Computed values

1. YAg₄In (space group Cmmm): DFT (r2SCAN) volume 20.9 Å³ per atom
2. Mn₅CoNi (space group R3m), -1% (0001) biaxial strain: r²SCAN+rVV10 volume 10.1 Å³ per atom
3. Na₃AuTe₂ (space group I4₁32), +2.4% [111] uniaxial strain: DFT (r2SCAN) volume 30.6 Å³ per atom
4. plutonium monoantimonide (space group P4/mmm): optB86b-vdW volume 25.5 Å³ per atom; vs measured: PuSb (Fm-3m): volume = 30.15 Å³/atom (diffraction)
5. MgZrO3 (space group Amm2): DFT (PBEsol) volume 14.0 Å³ per atom
6. MgAuAs (space group P6₃/mmc): PET-OMat-S (machine-learned potential) volume 20.1 Å³ per atom
7. Sr₂ZrTiO₆ (space group P4/mmm): MACE-MPA-0+D3(BJ) (machine-learned potential) volume 13.3 Å³ per atom
8. Au₄CoGa (space group Cmmm): DFT (r2SCAN) volume 16.2 Å³ per atom
9. Pb3SiO5 (space group I4/mcm): DFT (PBEsol) volume 14.6 Å³ per atom
10. Ga₂AlB₂N₅ (space group R3m): PET-MAD-S 1.6 (machine-learned potential) volume 9.0 Å³ per atom
11. Ge5Si8C (space group R3m), -1% biaxial strain in the (0001) plane: DFT (PBEsol) volume 19.3 Å³ per atom
12. Ga6IrTeSe (space group P-6): MACE-MPA-0 (machine-learned potential) volume 20.1 Å³ per atom
13. Nb2MoAl7Co (space group Cm): DFT (r2SCAN) volume 15.1 Å³ per atom
14. PoBiBr (space group P3m1), +3% [112̄0] uniaxial strain: optB88-vdW volume 37.0 Å³ per atom
15. Ti₄VGe₃ (space group I4/mcm), +2.4% [110] uniaxial strain: DFT (r2SCAN) volume 15.6 Å³ per atom
16. Nb₃Mo₂Ru (space group Cmmm), -1.5% (001) biaxial strain: DFT (r2SCAN) volume 16.1 Å³ per atom
17. YAu₂SnAl (space group P4/nmm): MS-B86bl volume 21.2 Å³ per atom
18. Ga₄NPAs₂ (space group C2): PET-OMAD-S (machine-learned potential) volume 18.7 Å³ per atom
19. LaAgSeSO₈ (space group P3m1): DFT (r2SCAN) volume 15.8 Å³ per atom
20. Nb₂Se (space group P4/nmm), -2% (001) biaxial strain: HSE06+D3(BJ) volume 16.8 Å³ per atom; vs measured: unstrained Nb2Se (C2/m): volume = 18.51 Å³/atom (diffraction)
21. Ge₆Se₅Te (space group C2/m), +0.5% [010] uniaxial strain: MACE-MPA-0 (machine-learned potential) volume 23.8 Å³ per atom
22. Y3Au2Ag3 (space group P-62m): DFT (r2SCAN) volume 22.7 Å³ per atom
23. ScCr₄C₄ (space group I4/m), at 4 GPa: DFT (PBEsol) volume 9.8 Å³ per atom
24. Sr₂ZrSnO₆ (space group P2₁/c): DFT (r2SCAN) volume 13.6 Å³ per atom
25. Zn₃InAlSe₆ (space group R3): DFT (r2SCAN) volume 24.8 Å³ per atom
26. KMgBiF₆ (space group P312), at 3 GPa: DFT (PBEsol) volume 15.8 Å³ per atom
27. W₂Co₃Cu (space group R3̄m): DFT (r2SCAN) volume 12.4 Å³ per atom
28. AgSe2O5 (space group C2/c), -3% biaxial strain in the (001) plane: rev-vdW-DF2 volume 14.6 Å³ per atom
29. ZrRh₄Au₄ (space group I4/mmm): DFT (r2SCAN) volume 16.0 Å³ per atom
30. Rh₄CuAl₃ (space group R3̄m), -0.5% [11̄00] uniaxial strain: DFT (r2SCAN) volume 13.0 Å³ per atom
31. ZrPtS₄ (space group P2/c): rVV10 (remark: doubtful: it relaxed to a cell whose proportions differ from the given one's by over 8%) volume 21.4 Å³ per atom
32. Sr₂UZnO₆ (space group Fm3̄m): DFT (PBEsol) volume 13.8 Å³ per atom